| compound | symmetry | system | measured | theory | volume [Å³/atom] |
|---|---|---|---|---|---|
| Pt5Ga3 | Pbam | -3% uniaxial strain along [001] | unstrained Pt5Ga3 (Cmmm): volume = 14.74 Å³/atom (diffraction) | PET-MAD-S 1.6 (machine-learned potential) | 15.0 |